At the DFT-PBE level, Ru$_2$TiV (Fm-3m) (remark: doubtful) shows a DOS within ~0.4 eV of E$_F$ of 0.950 states/eV per atom.
At the DFT-PBE level, cubic CdTe (-0.5% isotropic strain within the (001) plane) shows a theoretical lowest direct bandgap of 0.613 eV. As measured, unstrained CdTe (zinc blende, F-43m) has a band gap of 1.5 eV.
According to SCAN, HgBr2 (R-3m) has a theoretical energy gap of 1.85 eV. Experiment gives HgBr2 (Cmc21) a band gap of 3.3 eV.
At the HSE06@PBE level, GeMgN$_2$ (R3m) (+1.2% isotropic strain within the (0001) plane) shows a theoretical lowest direct bandgap of 1.303 eV. In the lab, GeMgN2 (Pna21) shows a band gap of 4.28 eV (film, optical transmittance).
According to DFT-PBEsol, C$_2$SiTi (P-4m2) (-2% isotropic strain within the (110) plane) has a Hill-averaged Poisson ratio of 0.369, a longitudinal sound speed in the polycrystalline material of 8.714 km s⁻¹, a shear sound speed (polycrystalline) of 3.965 km s⁻¹ and a Debye temperature Θ$_D$ from the average sound velocity of 590.3 K.
According to DFT-PBEsol, K7LiS4 (P-43m) has a mean electronic dielectric constant ε$_∞$ of 3.268, an isotropically averaged refractive index n(λ → ∞) of 1.808 and an optical anisotropy Δn (n$_e$ − n$_o$) of 0.000.
According to DFT (LDA), ceria (CeO$_2$) (+2.25% isotropic strain within the (001) plane) (remark: doubtful) has an average electron effective mass of 3.46 mₑ.
At the DFT (LDA) level, KNbO$_2$ (P6$_3$/mmc) shows an E$_{form}$ of -2.53 eV atom⁻¹.
According to DFT (LDA), zincblende BN (uniaxial strain ∥ [110]: -1.2%) has a volume of 5.7 Å3/atom. In the lab, unstrained BN (F-43m) shows a volume of 5.91 Å³/atom (diffraction).
At the DFT-r2SCAN level, ordered Hf$_{0.5}$Zr$_{0.5}$C (R-3m) shows a product of resistivity and electron mean free path along the c direction of 28.97 10⁻¹⁶ Ω m².
According to DFT (LDA), face-centered cubic K has a DOS within ~0.2 eV of E$_F$ of 0.727 states/eV per atom, a ⟨v$_F$⟩ of 8.089 10⁵ m/s, a G$_{Hill}$ of 1.52 GPa and an elastic modulus C$_{44}$ of 3.22 GPa. In experiments on K (phase not stated), the shear modulus is 1.3 GPa (90 K, low reliability).
According to DFT-PBEsol, AuCs (Pm-3m) has a K$_0$ of 15 GPa.